Calculated properties

At the HSE06 level, Fe₂Pt (Fd3̄m) (remark: doubtful) shows a volume per atom of 13.3 Å³/atom.

According to r2SCAN+rVV10, Fe2CoMn2Ni (P4mm) (on the lattice of Fe2CoPt2Ni) has a computed electronic band gap of 0.00 eV.

According to r²SCAN, CsAg3Br4 (Pm-3m) has a mh* (harmonic average over directions) of 0.838 m_e.

According to OFR2, Sc₂Te₃ (R3̄c) has a volume per atom of 29.6 Å³/atom. In experiments on Sc2Te3 (Fddd), the volume is 29.41 Å³/atom (298 K, diffraction).

At the HSE06 level, Cu₂TiSTe₂ (C2/m) shows a computed direct band gap of 0.762 eV.

According to r²SCAN, HfS₂ (Fd3̄m) has a bulk elastic modulus of 49 GPa. Experiment gives HfS2 (P-3m1) a bulk modulus of 31.9 GPa.

At the rVV10 level, ordered W₀.₅Mo₀.₅S₀.₂₅Se₁.₇₅ (P3m1) (remark: without LO-TO splitting) shows a highest Γ-point phonon frequency of 407 cm-1.

At the LDA level, YScF₆ (Fm3̄m) shows a lowest q = 0 optical phonon frequency ν_opt (minus sign if imaginary) of 16.19 cm-1, an average electronic part of the relative permittivity of 2.124, a static refractive index n(0) averaged over directions of 1.457 and a ne − no of 0.000.

At the BEEF-vdW level, MgAg₂SiSe₄ (I4̄2m) shows a volume per atom of 26.4 Å³/atom.

At the HISS level, GeS₂ (P3₁21) (biaxially strained by +0.75% in the (0001) plane) shows a computed direct band gap of 3.674 eV, an energy relative to the unstrained structure of 0.526 meV per atom and an average in-plane stress (tensile positive) of 0.488 GPa.

According to HSE06, Al2SSe2 (Cm) has a computed electronic band gap of 2.28 eV.

At the SevenNet-l3i5 (machine-learned potential) level, La₇GaO₁₂ (P1) shows a ΔHf of -3.17 eV atom⁻¹.

According to MACE-MPA-0 (machine-learned potential), NbVCo2Sb2 (P-4m2) has a C44 of 56.93 GPa, a ν_VRH of 0.310, a longitudinal wave speed cL in a polycrystal of 5.400 km s⁻¹, an aggregate shear-wave velocity VS of 2.831 km s⁻¹ and a Debye characteristic temperature from elastic data of 366.3 K.

According to MACE-MPA-0 (machine-learned potential), Mg2NbCu3 (P4/mmm) has a ΔHf of -0.01 eV atom⁻¹.

At the LDA level, MgVI4 (R-3m) (remark: without LO-TO splitting) shows a highest Γ-point phonon frequency of 302 cm-1.

According to GFN1-xTB (tight binding), ordered Ge₁.₅Si₁.₅C (Pmm2) (under 6 GPa pressure) (remark: without LO-TO splitting) has a highest Γ-point phonon frequency of 565 cm-1.

According to TM, ordered In₀.₅Al₀.₅P₀.₇₅As₀.₂₅ (R3m) has a computed direct band gap of 1.126 eV.

At the GGA-PBEsol level, In₆GaAs₃Sb₄ (Cm) (remark: without LO-TO splitting) shows a highest Γ-point phonon frequency of 227 cm-1.

According to r²SCAN, CaInAlSe4 (I-4) has a ΔHf of -1.23 eV atom⁻¹.

At the HSE06+D3(BJ) level, BiSb₃Te₄I₄ (P3m1) shows a C33 of 39.15 GPa, a C44 of 17.59 GPa, an ω_max(Γ) of the simulation cell of 185.7 cm-1, an energy relative to the composition-weighted average of BiTeI and SbTeI in their P3m1 forms of -0.456 meV per atom and a ν_VRH of 0.245.

According to revTPSS, Cu2In4SbPSe4 (C222) has a computed electronic band gap of 0.00 eV.

At the HSE06 level, Ba₂Ag₂S₂Se (C2/m) (biaxially strained by -1.5% in the (001) plane) (remark: without LO-TO splitting) shows a highest Γ-point phonon frequency of 249 cm-1.

At the r²SCAN level, Ta₂WRu (Fm3̄m) shows a volume per atom of 16.2 Å³/atom.

At the r2SCAN+D3(BJ) level, CaGeO3 perovskite (Pnma) (-2.25% biaxial strain in the (100) plane) shows an energy relative to the unstrained structure of 13.96 meV per atom and an average in-plane stress (tensile positive) of -9.973 GPa.